DFT results

HSEsol predicts that Ge1 Pb2 Se4 (Ama2) has a theoretical energy gap of 1.74 eV. Experimentally, Ge1 Pb2 Se4 (α, monoclinic) has a band gap of 1.42 eV. r²SCAN gives Mn2N (P42/mnm) a theoretical energy gap of 0.00 eV. HSE predicts that cubic RbPbF3 has a theoretical energy gap of 3.94 eV. HSE predicts that S2 Y1 (P21/c) has a theoretical energy gap of 1.12 eV. r2SCAN+rVV10 gives Cl6 K2 Li1 W1 (Fm-3m) a theoretical energy gap of 1.90 eV. GGA-PBE predicts that In1 Pt2 Y1 (P63/mmc) has a theoretical energy gap of 0.00 eV. r2SCAN+rVV10 gives K4CrAgAs2 (Pmma) a theoretical energy gap of 0.90 eV. rev-vdW-DF2 predicts that Br1 Cu1 (P6422) has a theoretical energy gap of 0.00 eV. In the lab, Br1 Cu1 (F-43m) shows a band gap of 2.94 eV (298 K). GGA-PBE predicts that Br1 Ca1 Cl1 (Cmmm) has a theoretical energy gap of 4.77 eV. HSE gives F6 Hg2 Sn1 (P-1) a theoretical energy gap of 3.49 eV. HSE predicts that γ-LiFeO2 has a theoretical energy gap of 3.43 eV. DD-r2SCANH predicts that Al1 Li1 O2 (I-42d) has a theoretical energy gap of 9.28 eV. r²SCAN gives Au2 Ge2 Y1 (P4/nmm) a theoretical energy gap of 0.00 eV. HSE gives K2 Pt1 Se2 (Immm) a theoretical energy gap of 1.97 eV. GW (G0W0@HSE06) predicts that F1 N1 Sr2 (R-3m) (start: HSE06) has a theoretical energy gap of 3.36 eV. r2SCAN+rVV10 gives Rb2In3Br9 (P-3m1) a theoretical energy gap of 1.26 eV. HSE gives B1 Hg1 O2 (P-1) a theoretical energy gap of 3.54 eV. r²SCAN predicts that As1 Pd2 (Fm-3m) has a theoretical energy gap of 0.00 eV. Experiment gives As1 Pd2 (phase not stated) a band gap of 0 eV (a metal, no gap). HSE gives β-NaBH4 (P42/nmc) a theoretical energy gap of 7.59 eV. HSEsol predicts that Cd1 P1 Rb1 (P63/mmc) has a theoretical energy gap of 0.93 eV. r²SCAN gives Mn3 Ru1 Sb3 Sn1 (C2/c) a theoretical energy gap of 0.00 eV. DD-RSH-CAM with spin-orbit coupling predicts that Br1 Cl4 Cs2 Sb1 (Cm) has a theoretical energy gap of 5.30 eV. DD-r2SCANH with spin-orbit coupling gives ordered TlAgTe0.5S0.5 (Pmc21) a theoretical energy gap of 0.98 eV. DD-r2SCANH gives alpha-CaAlF5 a theoretical energy gap of 13.75 eV. r²SCAN gives tetragonal SrTiO3 a theoretical energy gap of 2.31 eV. In experiments on it, the band gap is 3.26 eV (perovskite, single crystal, 3 K, optical absorption). DD-r2SCANH with spin-orbit coupling predicts that B1 Ba1 F3 O1 (P21) has a theoretical energy gap of 12.00 eV. HSE gives F1 Li3 Te1 (Pm-3m) a theoretical energy gap of 3.60 eV. HSE gives Cs2WO4 (C2/m) a theoretical energy gap of 6.21 eV. HSE gives Ge1 Li1 O5 Ta1 (Cc) a theoretical energy gap of 5.35 eV. r²SCAN gives O5 Tl1 V2 (Pmmn) a theoretical energy gap of 0.87 eV. r²SCAN predicts that Ga2 Mg1 Sc2 (P4/mbm) has a theoretical energy gap of 0.00 eV. HSE predicts that NaRhF6 (I-4m2) has a theoretical energy gap of 2.26 eV.